According to LDA, a (110)-oriented surface of MgCa₅ (space group P4/mmm, no. 123) (8.4 Å slab) has a work function φ of 2.71 eV. Measurements on Nb (Im-3m) find a mean surface energy of 2.1 J/m² (high temperature, printed temperature unit doubtful). At the HSE06 level, a (101̄0)-oriented surface of Nb (space group P6₃/mmc, no. 194) (14.1 Å slab) (remark: doubtful: it includes the strain energy of another functional's geometry) shows a surface energy γ of 2.37 J m-2. As measured, RuScSr2O6 (P21/c) has an ordered moment of 1.97 μB (for Ru, 3 K, neutron powder diffraction). According to PBEsol, RuScSr₂O₆ (space group R3̄, no. 148) (remark: not the ground state; doubtful: the moment doesn't fit the electron count, so bands are partly filled on this k-mesh) has a density of states within about 0.4 eV of the Fermi energy of 0.260 states/eV per atom, a spin polarisation of the electronic states near the Fermi level of 33.65 % and a largest local magnetic moment (spin contribution) of 1.528 μ_B. At the HSE06 level, VInSe₂ (space group P6̄m2, no. 187) shows a density of states within about 0.4 eV of the Fermi energy of 0.448 states/eV per atom. At the HSE06 level, Siᵢ⁰ in Sn₂Si₅CGe₆ (space group P1, no. 1) (28-atom supercell) shows a theoretical ε(lowest unoccupied) − ε(highest occupied) of 0.000 eV. At the r2SCAN level, a neutral Mg-on-Si antisite in a sheet of MgSnSi2O6 (30-atom cell) shows a cell spin magnetic moment of 2 μ_B and a largest local magnetic moment (spin contribution) of 0.183 μ_B. At the HSE06 level, AlGa₅InSb₇ (space group Cm, no. 8) (pair in the far arrangement) shows a minimum In–In separation of 7.546 Å. According to r2SCAN, Fe2PtNiN (space group P4/mmm) has a density of states within about 0.4 eV of the Fermi energy of 0.584 states/eV per atom, a spin polarisation of the electronic states near the Fermi level of -65.81 % and a largest local magnetic moment (spin contribution) of 2.891 μ_B.